DFT results

Within r2SCAN+D3(BJ), BiSeBr (P21/m) (on the lattice of BiSeI) is found to have a calculated band gap E<sub>g</sub> of 1.52 eV. Experiment gives unstrained BiSeBr (Pnma) an optical gap of 1.54 eV (light polarised E perpendicular to c). SrNb2O6 (P-31m) was studied in vdW-DF3-opt1, where its calculated band gap E<sub>g</sub> equals 3.83 eV. Experiment gives SrNb2O6 (P21/c) a band gap of 4.18 eV (powder, UV-vis diffuse reflectance absorption edge). Within DFT (LDA), Cd4ZnSTe4 (R3m) is found to have an E<sub>f</sub> of -0.41 eV atom⁻¹. Within DFT (LDA), LiIO<sub>3</sub> (lithium iodate) (#173) is found to have a calculated band gap E<sub>g</sub> of 2.63 eV. As measured, it has a band gap of 4.43 eV (experimental indirect gap at room temperature). Within DFT (PBEsol), CrPd<sub>3</sub> (#139) (-2.4% equibiaxial strain in (001)) is found to have a density of electronic states g(E) within roughly 0.2 eV on either side of the Fermi level of 1.248 states/eV per atom, a spin polarization near E<sub>F</sub> of 56.77 %, a largest on-site spin moment of 2.581 μB, a magnetocrystalline anisotropy energy (positive for an easy axis) of -0.041 meV/atom, a uniaxial magnetocrystalline anisotropy constant K<sub>u</sub> (positive for easy axis) of -0.470 MJ/m³ and a μ<sub>orb</sub> of the most magnetic element of 0.029 μB. Within DFT (r2SCAN), Mo2ZrVSe8 (Pmm2) (remark: doubtful: it includes the strain energy of another functional's geometry) is found to have an E<sub>f</sub> of -0.84 eV atom⁻¹. TiIn2AlO6 (R3) was studied in DFT (PBEsol), where its magnetic moment equals 0.07 μB per atom. Zr2NbB4 (Immm) (on the lattice of Ti2NbB4) was studied in WC, where its density of electronic states g(E) within roughly 0.2 eV on either side of the Fermi level equals 0.341 states/eV per atom.